[HSE06] BaSrCd2Sb4 (space group P4mm, #99), (3,3) superlattice: formation energy = -0.69 eV/atom
[PBEsol] Zr3Au2In (space group P4/mmm): density of states within about 0.4 eV of the Fermi level = 0.872 states/eV per atom
[HSE06] TaVCo2Ni2Si6 (space group Pm), 1 + 1 superlattice: calculated band gap = 0.23 eV
[r²SCAN] MnCoSi (space group P6_3/mmc, #194): density of states within about 0.4 eV of the Fermi level = 0.537 states/eV per atom, spin polarisation near the Fermi level = -16.41 %, largest spin moment on one atom = 3.405 μB; vs observed: MnCoSi (Pnma): ordered moment = 2.6 μB (for Mn, at 4.2 K, by neutron diffraction)
[PBEsol+D3] cubic antiperovskite Ba3SnO: volume = 31.2 Å³/atom; vs observed: volume = 32.34 Å³/atom (diffraction)
[LDA] Co2AgSn (space group P4/mmm, #123): volume = 13.5 Å³/atom
[r2SCAN50] Mg2Zn2SSe3 (space group P-42_1m, #113), (2,2) superlattice: calculated band gap = 5.49 eV
[TM] SrRhO (space group P42/mmc) (remark: doubtful: it includes the strain energy of another functional's geometry): formation energy = -1.20 eV/atom
[r²SCAN] Co2V2Se3S3 (space group P-1, #2), (2,2) superlattice: density = 5.590 g/cm³, mean distance to the nearest neighbour = 2.287 Å, lattice constant a = 6.125 Å, lattice constant b = 6.734 Å, lattice constant c = 8.277 Å, mean distance from S to its 3 nearest neighbours = 2.279 Å
[PBEsol] Sc4Co3Ga (space group P4/mmm, #123): formation energy = -0.44 eV/atom
[TASK] Eu4Bi2O (space group I4/mmm, #139): net magnetic moment = 4.00 μB/atom
[HSE06] ZnSnTe2 (space group R-3m, #166), (2,2) superlattice: calculated band gap = 0.00 eV